Within MACE-MPA-0 (machine-learned potential), trigonal GaIn2P3 (P3m1) is found to have an atomic volume of 24.8 Å^3/atom.
Within DFT (PBE), cubic perovskite AlO3Y is found to have an atomic volume of 10.2 Å^3/atom. Experiment gives AlO3Y (P63/mmc) a volume of 12.34 Å³/atom (diffraction).
Within MACE-MPA-0 (machine-learned potential), rhombohedral Hf2N5Ta3 (R-3m) is found to have an atomic volume of 11.2 Å^3/atom.
Within DFT (PBE), rhombohedral BiO3Ti (R3m) is found to have an atomic volume of 12.9 Å^3/atom.
monoclinic C3Ge5Si8 (Cm) (+2.4% (001) biaxial strain) was studied in PET-OMat-S (machine-learned potential), where its atomic volume equals 17.6 Å^3/atom.
Within PET-OMat-S (machine-learned potential), cubic ordered GaAs0.75P0.25 (P-43m) is found to have an atomic volume of 23.1 Å^3/atom.
tetragonal Cu2Sb (P4/nmm) (-1.5% axial strain in the [110] direction) was studied in DFT (PBEsol), where its atomic volume equals 15.7 Å^3/atom. In the lab, unstrained Cu2Sb (P4/nmm) shows a volume of 16.28 Å³/atom (diffraction).
hexagonal AlC4SiZr6 (P-6m2) was studied in PET-OMat-S (machine-learned potential), where its atomic volume equals 15.6 Å^3/atom.
rhombohedral TaTi (R-3m) was studied in DFT (PBEsol), where its atomic volume equals 17.5 Å^3/atom.
trigonal CSi3 (P3m1) was studied in DFT-LDA, where its atomic volume equals 14.1 Å^3/atom.
Within DFT-LDA, trigonal BiGe2InTe5 (P3m1) is found to have an atomic volume of 28.0 Å^3/atom.
Within DFT (PBEsol), hexagonal Cd3Pb3Y2 (P-6m2) is found to have an atomic volume of 27.3 Å^3/atom.